gamma-TiAl [P4/mmm], -1% uniaxial strain along [100] by EAM (force field) (remark: without LO-TO splitting) => top zone-centre optical mode 413 cm⁻¹
ordered Ta₀.₅Nb₀.₅C [R3̄m], -1.5% (0001) biaxial strain, out-of-plane dimension fixed by MS2 => calculated electronic band gap 0.00 eV
WFe [Cmmm], [001] axis strained uniaxially by +1% by revPBE => net spin moment 0.00 μB/atom
1T-TiSe₂ [P3̄m1], external pressure of 3 GPa by rev-vdW-DF2 => volume 20.1 Å^3/atom [measured: TiSe2 (P-3m1) at ambient pressure: volume = 21.80 Å³/atom (diffraction)]
CuAlO₂ [I4̄2d] by rigid-ion Morse (force field) (remark: without LO-TO splitting) => top zone-centre optical mode 804 cm⁻¹ [measured: CuAlO2 (delafossite 3R, R-3m): highest zone-centre phonon = 773 cm⁻¹ (powder, 300 K, Raman spectroscopy)]
Y₆ScGaN₈ [C2/m] by PET-OMAD-S (machine-learned potential) (remark: without LO-TO splitting) => top zone-centre optical mode 588 cm⁻¹
ordered W₀.₅Mo₀.₅Te₂ [P6̄m2] by HSE06@PBE => calculated electronic band gap 1.11 eV
ordered Si₀.₅Sn₀.₅ [Fm3̄m] by PET-MAD-S 1.6 (machine-learned potential) => Debye temperature from elastic wave velocities 242.3 K
Sc₆Ni₇Ga₁₆ [Fm3̄m] by PBE => net spin moment 0.00 μB/atom
Al4TeSe2S [P3m1], on the lattice of Ga4TeSe2S by GW (G0W0@PBEsol) => calculated electronic band gap 1.47 eV
Cu2ZnSnS4 [I-4], +0.5% uniaxial strain along [001] by PBE => volume 20.7 Å^3/atom [measured: unstrained Cu2ZnSnS4 (I-4): volume = 20.02 Å³/atom (293 K, diffraction)]
Li₂SrNb₂S₇ [I4/mmm] by PBEsol => calculated density 3.620 g/cc, nearest-neighbor distance averaged over all atoms 2.470 angstrom, lattice parameter a 4.857 angstrom, cell parameter along the c axis 19.90 angstrom, average distance from the S site to the atoms in its nearest-neighbour shell 2.426 angstrom